DFT results

Within DFT (LDA), VCoNiSi<sub>6</sub> (space group I4mm, No. 107) (remark: doubtful: it includes the strain energy of another functional's geometry) is found to have a formation energy per atom of -0.34 eV atom⁻¹.
Measurements on bulk MoNi4 (I4/m) find a band gap of 0 eV (metallic, no gap). Within DFT-PBE, the (110) surface of MoNi4 (space group I4/m) (12.2 Å film) is found to have a calculated band gap E<sub>g</sub> of 0.00 eV.